First-principles data

KNaI2 (R-3m), (11-20) surface, 9.4 Å film
functional: HSEsol
ionization energy: 6.29 eV

bct indium
functional: GGA-PBEsol
cell volume per atom: 25.8 Å^3/atom
measured: volume 26.02 Å³/atom (diffraction)

NiAs-type manganese telluride
functional: GGA-PBE
a-axis length: 4.101 Å
c-axis length: 6.445 Å
measured: a = 4.13, c = 6.71 Å (NiAs type (B8))

C16 Zr2Ni (I4/mcm, no. 140), neutral missing Ni atom, 24-atom supercell
functional: GGA-PBE
mean outward relaxation of the nearest neighbours around the defect: 0.005 Å
maximum host-atom displacement: 0.073 Å

trigonal ZrTi2N3 (P-3m1, no. 164), neutral interstitial N, 24-atom supercell
functional: GGA-PBEsol
maximum host-atom displacement: 0.642 Å

ZrO2, (010) film, about 8 Å thick, with W for the outermost Zr
functional: HSE06@PBE
theoretical electronic band gap: 2.75 eV

monoclinic InGaSSe (Cm, no. 8), sheet, layer count 1
functional: HSE06@PBE
theoretical electronic band gap: 2.53 eV

rhombohedral Sc2SeTe2 (R-3m, no. 166), sheet, layer count 1
functional: LDA
remark: doubtful: the gap is so narrow that the bands may be crossed or inverted
theoretical lowest direct band-gap energy E_dir: 0.811 eV

orthorhombic ordered Hf0.6Zr0.4N (Immm, no. 71)
functional: PET-OMAD-S (machine-learned potential)
VRH shear modulus G: 147.6 GPa
Young's modulus (Voigt–Reuss–Hill average): 371.7 GPa
Poisson's ratio νH in the Hill approximation: 0.259
longitudinal sound speed in the polycrystalline material: 6.325 km/s
transverse acoustic velocity vT in polycrystalline form: 3.607 km/s
Debye temperature ΘD from the average sound velocity: 528.3 K

tetragonal BiCuSeO (P4/nmm, no. 129), (100) slab, 7.7 Å thin film
functional: LDA
surface formation energy: 0.63 J/m2

tetragonal Hf4N3 (I4/mmm, no. 139), (100) slab, 11.3 Å thin film
functional: GGA-PBE
density of states N(E) averaged over approximately EF ± 0.2 eV: 0.486 states/eV per atom

Cs2SeBr6 (Fm-3m), (111) surface, 6.2 Å film
functional: HSE06@PBE
ionization energy: 6.79 eV

cubic Cs2YAgF6 (Fm-3m, no. 225)
functional: r²SCAN
theoretical lowest direct band-gap energy E_dir: 4.122 eV

chalcopyrite CuAlS2 (I-42d), (110) surface, 7.4 Å film
functional: LDA
electron affinity χ: 3.79 eV

Ta2WMoC4 (Amm2), neutral C vacancy (next to 1 Mo, 3 Ta and 2 W), 24-atom cell, from the pure elements
functional: r²SCAN
defect formation energy: 1.43 eV

monoclinic Sb4SSe3Te2 (Cm, no. 8), sheet, 2-layer
functional: r2SCAN+D3(BJ)
remark: doubtful
directional harmonic mean hole mass ⟨1/mh*⟩⁻¹: 0.529 m_e